{"compound": "rock-salt NaF", "space_group": "Fm-3m, cubic", "measured": "volume = 12.44 Å³/atom (303 K, diffraction)", "method": "r²SCAN+rVV10", "volume per atom [Å³/atom]": 11.8}